With PET-OMat-S (machine-learned potential), we obtain for a neutral N vacancy (site 3 of 3) in YSc4N5 (space group R-3m) (30-atom cell, from the pure elements) an E_f of 3.2 eV.
With SevenNet-0 (machine-learned potential), we obtain for Al4 N6 Sc1 Y1 (space group Cm, No. 8) a bulk modulus B_0 of 175 GPa.
With PBEsol, we obtain for the (10-10) wurtzite ZnSe surface (d_slab = 13.8 Å) a calculated E_gap of 1.6 eV. Experimentally, bulk ZnSe (wurtzite, P63mc) has a band gap of 2.8 eV (0 K, direct).
Calculations on a two-dimensional structure of orthorhombic GeS (2 monolayers) with r2SCAN yield an electron affinity (EA) of 3.4 eV. Experiment gives GeS (Pnma) an electron affinity of 4.11 eV (photoemission ionisation energy minus band gap).
Calculations on the (010) As2 In3 P1 surface (space group Imm2, No. 44) (d_slab = 12.8 Å) with PW91 (remark: doubtful: it includes the strain energy of another functional's geometry) yield a specific surface energy of 0.5 J/m2.
Calculations on a sheet of stibnite Sb2S3 (space group Pnma) (3 layers) with HSE06@PBE yield an IP of 5.8 eV.
Calculations on ordered Mg3P1.5As0.5 (space group R-3m, No. 166) with PET-OMat-S (machine-learned potential) yield a heat of formation of -0.5 eV per atom.
With HSEsol, we obtain for ordered Al0.75In0.25As0.25Sb0.75 (space group R3m, No. 160) a calculated minimum direct band gap of 1.346 eV.
Calculations on the (100) ordered Ni2Ge0.5Si0.5 surface (space group Pmn21, No. 31) (d_slab = 5.6 Å) with PBEsol yield a specific surface energy of 2.1 J/m2.
Calculations on alpha-MoGe2 with PET-MAD-S 1.6 (machine-learned potential) yield a heat of formation of -0.1 eV per atom.
With r2SCAN, we obtain for a substitutional Ge impurity at the Si site in ordered MgSn0.5Si0.5N2 (space group I-4, No. 82) (1 out of 4) (remark: doubtful: it includes the strain energy of another functional's geometry) an energy of substitution of 2.5 eV.
Calculations on the (100) Co1 Hf1 Ni1 Si2 surface (space group I-4m2, No. 119) (d_slab = 3.7 Å) with r2SCAN (remark: doubtful: the cells may differ in a second way, such as a distortion that only some of them made, so their differences needn't come from the stated change) yield a specific surface energy of 2.3 J/m2.